Computed values

Formula, Space group, Case, Functional, Remark, Result, measured
NbW, #221, -, MACE-MPA-0 (machine-learned potential), -, cell volume per atom 17.1 Å³ per atom, -
ordered Ga0.75Al0.25N, #38, at 1.5 GPa, PBEsol, -, computed lowest direct bandgap 2.251 eV, "Ga0.75Al0.25N (alloy, P63mc): band gap 3.95 eV (film, 106 nm, 300 K, spectroscopic ellipsometry)"
C3NbTa2, #164, -, PBE, -, cell volume per atom 11.2 Å³ per atom, -
ordered Na0.5Li1.5CO3, #12, at 12 GPa, revPBE, -, computed lowest direct bandgap 4.618 eV, -
ordered Ba0.5Ca0.5FeO3, #123, spins ferromagnetic, PBEsol, -, ΔE_f -2.03 eV/atom, -
hcp Ni, P63/mmc, -, PBEsol, doubtful, Fermi-surface average of v_F 1.945 10⁵ m/s, -
fluorite-type PtSn2, Fm-3m, -, AM05, -, density of states N(E) averaged over approximately E_F ± 0.2 eV 0.332 states/eV per atom; Fermi-surface average of v_F 9.074 10⁵ m/s; VRH shear modulus G 28.07 GPa; Young's modulus E in the Hill approximation 77.41 GPa; elastic modulus C11 151.8 GPa; elastic modulus C12 84.09 GPa, -
MoGa2B2, Imm2, -, PBEsol, -, cell volume per atom 12.3 Å³ per atom, -
Cu2ZnSnSe4 (CZTSe), #121, +1.5% biaxial strain in the (100) plane, PET-MAD-S 1.6 (machine-learned potential), without LO-TO splitting, highest optical phonon frequency at Γ 213 cm⁻¹, "unstrained Cu2ZnSnSe4 (I-4): highest zone-centre phonon 236 cm⁻¹ (powder, Raman)"
wurtzite gallium nitride, -, -, PBEsol, -, ΔE_f -0.61 eV/atom, "formation enthalpy -160 kJ/mol (298 K, thermochemical tables)"
TaWMo, Fmm2, -1.5% biaxial strain in the (001) plane, PBE, -, longest center-to-vertex distance in the W coordination polyhedron 2.818 Å; out-of-plane strain normal to (001) 1.430 %, -
Ga3N2P, #156, +2.4% biaxial strain in the (0001) plane, PBEsol, -, cell volume per atom 14.5 Å³ per atom, -